Computed values

Q: What does LDA give for 4H-zinc(II) sulfide in P63mc?
A: The average volume per atom is 19 Å^3/atom.
Experiment gives it a volume of 19.81 Å³/atom (4-layer polytype, diffraction).

Task: estimate the PBE result for L12 Ni3Ge (remark: doubtful).
Answer: DOS near EF (about ±0.2 eV) 0.498 states/eV per atom

Task: estimate the r2SCAN result for LiCrS2 in C2/m ((001) plane strained biaxially by -1.6%).
Answer: net spin moment 0.0 μ_B/atom

Task: estimate the Stillinger-Weber (force field) result for Zn3S2Se in P3m1 (-1.5% biaxial strain in the (0001) plane).
Answer: average volume per atom 21 Å^3/atom

Task: estimate the PBE+D3(BJ) result for PTaC2 in R3m.
Answer: ΔHf 0.3 eV/atom

Q: What does PBEsol give for Si3C2Ge in P3m1 (at 2 GPa)?
A: The average volume per atom is 13 Å^3/atom.

Task: estimate the MACE-MPA-0 (machine-learned potential) result for LuVIn in Fmm2 ((010) plane strained biaxially by +0.75%).
Answer: average volume per atom 22 Å^3/atom

Q: What does rigid-ion Morse (force field) give for rutile TiO2 in P42/mnm (-1% uniaxial strain along [100])?
A: The average volume per atom is 10 Å^3/atom.
Experimentally, unstrained TiO2 (P42/mnm) has a volume of 10.41 Å³/atom (diffraction).

Q: What does PBEsol give for Li7NbO6 in R3?
A: The unit cell dimension a is 5.521 Å, the lattice parameter c is 14.54 Å, the density is 3.084 g/cm³ and the mean nearest-neighbour distance is 1.919 Å.

Task: estimate the PBEsol result for Sr2HfTiO6 in Pmm2 ((001) plane strained biaxially by -1.5%) (remark: doubtful).
Answer: direction-averaged hole mass mh (harmonic mean) 1.320 m_e

Task: estimate the PBEsol result for WTiNb2O8 in Pm (uniaxial [001] strain of -0.5%).
Answer: maximum first-shell bond length around tungsten 2.046 Å and mean strain normal to the load axis 0.206 %

Q: What does PET-OMAD-S (machine-learned potential) give for LiMg2Pt in Fm-3m ((001) plane strained biaxially by -0.5%) (remark: without LO-TO splitting)?
A: The highest optical phonon frequency at Γ is 362 cm⁻¹.

Q: What does MACE-MPA-0 (machine-learned potential) give for AlGaB2As4 in P-42m (fixed AlGaB2P4 cell)?
A: The frequency of the lowest Γ-point optical mode (negative values denote imaginary frequencies) is 40.28 cm⁻¹.

Q: What does PBEsol give for TiWCP in R3m ((10-10) plane strained biaxially by +2.4%)?
A: The DOS near EF (about ±0.2 eV) is 0.555 states/eV per atom, the mean Fermi velocity ⟨vF⟩ is 3.731 10⁵ m/s, the E_strain is 18.39 meV atom⁻¹ and the average in-plane stress (tensile positive) is 9.331 GPa.

Task: estimate the PBE result for SrPbRu2O6 in I-42m.
Answer: average volume per atom 13 Å^3/atom

Q: What does PBE give for K2TaNbO6 in Pmm2 (shear strain of +3.6% between the [001] and [100] directions) (remark: doubtful: the cells may differ in a second way, such as a distortion that only some of them made, so their differences needn't come from the stated change)?
A: The electron band mass is 0.48 m_e.